Simulation summary

At the r²SCAN with independent particles and HSE06's gap level, pyroxene CaZnGe$_2$O$_6$ shows an ion-clamped dielectric constant within the independent-particle approximation (IPA) of 3.26, a constringence of 47.0, a variation of the optical absorption onset with polarisation of 0.36 eV and a linear absorption coefficient at a wavelength of 589 nm of 0.00 per μm.

According to r²SCAN, PbBrCl (space group R-3m) has a calculated direct band gap of 3.54 eV.

At the HSE level, SrGeO$_3$ (space group Pm$\bar{3}$m, #221) shows a calculated direct band gap of 2.81 eV, a density of 6.32 g/cc and an E$_{compound}$ − E$_{competing}$ phases of 123 meV atom⁻¹. When it is measured, the smallest direct gap is 3.5 eV (cubic perovskite). When SrGeO3 (triclinic, P-1) is measured, the density is 4.47 g/cm³ (direct density measurement).

According to r²SCAN+rVV10, Na4CaSb2 (space group R-3m) has a wavenumber of the softest optical phonon of 65 cm^-1, a wavenumber of the highest vibrational mode at the Brillouin zone center with TO–LO splitting of 230 cm^-1 and a vibrational frequency of calcium moving in phase with its own copies of 139 cm^-1.

According to r²SCAN, Li$_2$S (space group P4/nmm, #129) has a volume per atom of 15 Å³ per atom. Experiment gives Li2S (Fm-3m) a volume of 15.62 Å³/atom (diffraction).

According to HSE, ordered InI$_{0.5}$Br$_{0.5}$ (space group Pmma, #51) has a calculated energy gap of 1.5 eV.

At the r²SCAN level, Rh$_6$PbGeAs$_3$ (space group P$\bar{6}$m2, #187) shows a magnetic moment per atom of 0.0 μB per atom.

According to vdW-DF-cx, Li$_4$PdPt$_3$H$_4$ (space group P4/mmm, #123) has an E$_{form}$ of -0.4 eV atom⁻¹.

At the HSE level, Mg$_2$TiS$_4$ (space group Cmmm, #65) shows a calculated direct band gap of 1.46 eV and a density of 2.76 g/cc.

At the r²SCAN with independent particles and HSE06's gap, where absorption reaches 1 per μm level, Sr$_2$NbN$_3$ (space group Cmc2$_1$, #36) (remark: by direct transitions alone, 0.26 eV above the indirect gap) shows an absorption onset (α = 1 μm⁻¹) of 3.67 eV.

According to r²SCAN, Eu$_2$H$_3$Cl (space group P$\bar{3}$m1, #164) (remark: the magnetic order is undecided) has a magnetic moment per atom of 2.3 μB per atom.

According to r²SCAN, LiMgIrSn (space group F$\bar{4}$3m, #216) has a density of 8.78 g/cc, an E$_{compound}$ − E$_{competing}$ phases of -47 meV atom⁻¹, a cohesive energy of the solid of 3.91 eV atom⁻¹ and a total density of states (TDOS) at E$_F$ of 0.40 per eV per atom.

At the r²SCAN level, BeGeN$_2$ (space group Pmc2$_1$, #26) shows an E$_{form}$ of -0.8 eV atom⁻¹.

At the r²SCAN level, MgZn$_{12}$ (space group I4/mmm, #139) shows a density of 6.89 g/cc, an E$_{compound}$ − E$_{competing}$ phases of 36 meV atom⁻¹, a cohesive energy of the solid of 1.50 eV atom⁻¹ and a total density of states (TDOS) at E$_F$ of 0.25 per eV per atom.

At the r²SCAN level, LaBiO$_2$Te (space group P4/nmm, #129) shows an electronic part of the relative permittivity (ε$_{el}$) of 9.35.

According to r²SCAN, Sn$_4$P$_3$ (space group R$\bar{3}$m, #166) has an E$_{form}$ of 0.0 eV atom⁻¹.

According to r²SCAN, RbAuF$_6$ (space group R$\bar{3}$, #148) has an E$_{form}$ of -1.6 eV atom⁻¹.

At the GGA-PBE level, C15 YFe2 (space group Fd-3m) shows a magnetic moment per atom of 1.1 μB per atom. Experiment gives YFe2 (Fd-3m) a saturation moment per atom of 0.967 μB (cubic, magnetization).

At the r²SCAN+rVV10 level, GaTeCl (space group Pnnm, #58) (gap: own, wavelength: 589, thickness: 500) shows a birefringence at a wavelength of 589 nm of 0.486.

According to r²SCAN, ZrBeGe (space group P63/mmc) has an E$_{form}$ of -0.7 eV atom⁻¹.

At the r²SCAN+rVV10 level, SrAl2As2 (space group P63/mmc) (temperature: 300, grain: 50) shows a lattice thermal conductivity along the most conductive direction at 300 K (BTE, r2SCAN) of 12.41 W/mK, a mean κ$_{lat}$ at 300 K with no phonon–isotope scattering (r2SCAN phonon BTE) of 10.96 W/mK, a 4ph scattering rate Γ$_{4ph}$ normalised by the total rate for heat-carrying modes at 300 K (BTE with r2SCAN force constants) of 7 %, a phonon MFP at 50% of cumulative κ$_L$ at 300 K from the Boltzmann transport equation with r2SCAN of 46.0 nm and a phonon thermal conductivity at 50 nm grain size normalized to the bulk value (r2SCAN with dispersion, 300 K) of 49 %.

At the r²SCAN+D4 level, CNCl (space group Pmmn, #59) shows a volume per atom of 20 Å³ per atom. In experiments on it, the volume is 21.63 Å³/atom (diffraction).

At the r²SCAN level, NbP$_3$O$_{10}$ (space group P1, #1) shows a volume per atom of 15 Å³ per atom.

At the r²SCAN+rVV10 level, ordered Mg$_{0.5}$Hg$_{0.5}$PS$_3$ (space group R3, #146) shows an electron DOS mass of 0.473 mₑ, a smallest principal value of the conduction-band effective mass tensor of 0.288 mₑ, a m*$_e$ along the heaviest axis of 1.447 mₑ, a minimum same-k energy spacing from the lowest conduction band to the next near the conduction band minimum of 1.64 eV, a hole DOS mass of 5.104 mₑ and a hole effective mass in the lightest direction of 0.894 mₑ.

According to vdW-DF-cx, AgAuBr$_2$ (space group C2/m, #12) has an E$_{form}$ of -0.1 eV atom⁻¹.

At the r²SCAN level, Zn8BN (space group P3m1) shows an E$_{form}$ of -0.2 eV atom⁻¹.

At the r²SCAN+rVV10 level, TlAgTe (space group Pnma, #62) shows a calculated energy gap of 0.8 eV.

According to HSE, MgMnI4 (space group R-3m) has a calculated direct band gap of 3.63 eV.

According to DFT-LDA, AgBiS$_2$ (space group R$\bar{3}$m, #166) has a magnetic moment per atom of 0.0 μB per atom.

At the optB86b-vdW level, TlSbS$_2$ (space group C2/c, #15) shows a volume per atom of 27 Å³ per atom. Measurements on TlSbS2 (P-1) find a volume of 26.66 Å³/atom (diffraction).

At the r²SCAN level, CsHBr$_2$ (space group C2/m, #12) shows an E$_{form}$ of -1.2 eV atom⁻¹.

According to r²SCAN, CsRb(N$_3$)Br (space group P4/nmm, #129) has a maximum phonon frequency ω$_{max}$ at the Gamma point (no NAC) of 2157 cm^-1, a phonon frequency ω of the strongest Raman-active mode with 120 < ω < 400 cm⁻¹ of 156 cm^-1, a Raman efficiency of the most intense line between 120 and 400 cm⁻¹ of 466.1 10⁻⁹ per cm and steradian, a combined scattering efficiency of all Raman peaks from 120 to 400 cm⁻¹ (longitudinal optical phonons omitted) of 510.9 10⁻⁹ per cm and steradian and a Raman area ratio A$_{peak}$/A$_{total}$ (strongest peak within 120–400 cm⁻¹ over full spectrum) of 70 %.